{"compound": "monoclinic HfLi2O3", "space_group": "C2/c, monoclinic", "method": "LDA", "mean electron mass [m_e]": 0.63}
{"compound": "orthorhombic ordered ZnGa1.75Al0.25", "space_group": "Amm2, orthorhombic", "method": "WC", "calculated band gap [eV]": 0.00}
{"compound": "tetragonal AlO6Pb2Ta", "space_group": "P4/mmm, tetragonal", "method": "PBEsol", "calculated smallest direct gap [eV]": 1.403}
{"compound": "ZrSi2N4", "space_group": "P21/m", "method": "r2SCAN", "density [g/cm³]": 3.893, "mean distance to the nearest neighbour [Å]": 1.778, "lattice constant a [Å]": 7.931, "lattice constant b [Å]": 3.053, "lattice constant c [Å]": 7.943, "β of the conventional cell [°]": 115.5}
{"compound": "SrCa3Si8", "space_group": "C222", "system": "-1.2% uniaxial strain along [010]", "method": "PBEsol", "volume [Å³/atom]": 20.6}
{"compound": "tetragonal InN2Y", "space_group": "I4/mmm, tetragonal", "method": "r2SCAN", "calculated band gap [eV]": 1.01}
{"compound": "α-PbO2-type O2Sn", "space_group": "Pbcn, orthorhombic", "method": "vdW-DF", "shear modulus (Hill average) [GPa]": 66.55, "Young's modulus (Hill average) [GPa]": 172.3, "energy relative to the rutile structure [meV/atom]": 7.24, "Poisson's ratio (Hill average)": 0.295, "longitudinal speed of sound in a polycrystal [km/s]": 5.991, "observed": "O2Sn (P42/mnm): shear modulus = 98 GPa (polycrystal, ultrasonic), Young's modulus = 263 GPa (298 K), Poisson's ratio = 0.29 (single crystal, Voigt-Reuss-Hill average of ultrasonic elastic constants); O2Sn (rutile, P42/mnm): longitudinal speed of sound = 6.91 km/s (polycrystal)"}
{"compound": "trigonal ordered Ga0.75Al0.25N", "space_group": "P3m1, trigonal", "system": "+3% equibiaxial strain in (0001), other strain components zero", "method": "r2SCAN", "energy relative to the unstrained cell [meV/atom]": 29.61, "mean in-plane stress, positive in tension [GPa]": 13.29}